First-principles data

GGA-PBEsol gives the (110) YScInN3 surface [I4mm, no. 107] (7.0 Å thick film) an ionization potential (IP) of 3.75 eV.
GGA-PBE predicts that the P_C defect in LaB5C [P4mm, no. 99] (substituted fraction x = 1/4) has an average DOS within approximately ±0.4 eV of the Fermi level of 0.266 states/eV per atom.
GGA-PBEsol gives Nb3Ag [P2/m, no. 10] an average DOS within approximately ±0.4 eV of the Fermi level of 0.819 states/eV per atom.
rev-vdW-DF2 gives a 2D sheet of boron arsenide (BAs) [P63/mmc, no. 194] (4 layers thick) an EA of 5.12 eV.
MACE-MPA-0 (machine-learned potential) predicts that Ba2NaAgCu2O4 [P-1, no. 2] has a formation enthalpy of -1.50 eV atom⁻¹.
r²SCAN gives the (10-10) NiAs-type magnesium telluride surface (14.5 Å thick film) a calculated direct gap Eg,dir of 1.987 eV. Measurements on bulk MgTe (F-43m) find a band gap of 3.67 eV (2 K).
r²SCAN gives the (11-20) A7 antimony surface (6.6 Å thick film) an ionization potential (IP) of 4.84 eV.
r²SCAN gives Zn substituting for Si (next to 6 Ni and 3 Pd) in PdNiSi [P31m] (1 in 9) a unit-cell parameter a of 6.050 Å, a c-axis lattice parameter of 3.568 Å, a mean dopant–neighbour distance over the 9 closest atoms of 2.438 Å and a ΔV/V (per-atom volumes) of 0.853 %.
GGA-PBE gives silver (Ag) [Fm-3m, no. 225] a density of 10.06 g cm⁻³ and a mean Ag–neighbor distance (12 nearest neighbors) of 2.931 Å. Experimentally, it has a density of 10.5 g/cm³ (cubic close-packed).
GGA-PBE gives a 2D sheet of tungsten sulfoselenide (WSeS) (remark: doubtful: it includes the strain energy of another functional's geometry) an alloy formation energy referenced to the corresponding WSe2 and WS2 sheets of -2.078 meV per atom.
HSE gives Bi4O4Cl3Br [Amm2, no. 38] a calculated band gap of 3.40 eV.
GGA-PBEsol predicts that W2PtAl5 [P4/mmm] (remark: doubtful: the average over energy may be far from the value at the Fermi level itself, and can even change the other way) has an average DOS within approximately ±0.4 eV of the Fermi level of 0.499 states/eV per atom.
PET-OMat-S (machine-learned potential) predicts that Fe2Co3Cu3 [P4mm, no. 99] has a formation enthalpy of 0.08 eV atom⁻¹.
GGA-PBEsol predicts that the (110) chalcopyrite copper indium diselenide surface (8.2 Å thick film) has an average nearest-neighbour interatomic distance of 2.403 Å, a slab thickness d between the centres of the outermost atoms of 6.648 Å and a separation of the closest pair of atoms of 2.307 Å.
PET-OMat-S (machine-learned potential) gives the P_Se defect (next to 3 Cd and 1 Mn) in CdMnSe2 [Cm, no. 8] (substituted fraction x = 1/16) an energy of substitution of 1.36 eV.
GGA-PBE predicts that the (10-10) In5GaP6 surface [P31m, no. 157] (12.5 Å thick film) has an EA of 4.04 eV.
rVV10 predicts that carbon (C) [R-3m, no. 166] has an atomic volume of 9.1 A^3/atom. In experiments on C (Fd-3m), the volume is 5.67 Å³/atom (323 K, diffraction).
GGA-PBEsol gives the (101) BaCr2As2 surface [I4/mmm, no. 139] (3.8 Å thick film) (remark: not the ground state) an average nearest-neighbour interatomic distance of 2.570 Å, a slab thickness d between the centres of the outermost atoms of 2.488 Å and a separation of the closest pair of atoms of 2.411 Å.
DFT-LDA predicts that a (10-10) slab of merenskyite (palladium ditelluride) (17.7 Å thick film) has an average DOS within approximately ±0.2 eV of the Fermi level of 0.447 states/eV per atom.
BLYP predicts that WRuSi [P31m, no. 157] (remark: doubtful: the average over energy may be far from the value at the Fermi level itself, and can even change the other way) has an average DOS within approximately ±0.4 eV of the Fermi level of 0.869 states/eV per atom.
GGA-PBEsol predicts that gold (Au) [Fm-3m, no. 225] has a unit-cell parameter a of 4.080 Å, a density of 19.26 g cm⁻³, an average nearest-neighbour interatomic distance of 2.885 Å and a mean Au–neighbor distance (12 nearest neighbors) of 2.885 Å. When it is measured, a = 4.08 Å (fcc) and the density is 19.32 g/cm³ (cast).
GGA-PBEsol predicts that the (110) MgZnHF3 surface [Cmcm, no. 63] (4.5 Å thick film) has an ionization potential (IP) of 8.03 eV.
GGA-PBE predicts that the V_Sb[0] defect in a sheet of SnBiSbTe4 (28 atoms per supercell) has a geometric thickness (center to center of the outermost atoms) of 11.27 Å, an average displacement of first-nearest-neighbor atoms away from the defect site of 0.040 Å and a maximum displacement of a host atom from its unrelaxed position of 0.186 Å.
WC gives PdCu7 [Pmmm, no. 47] an average DOS within approximately ±0.4 eV of the Fermi level of 0.299 states/eV per atom.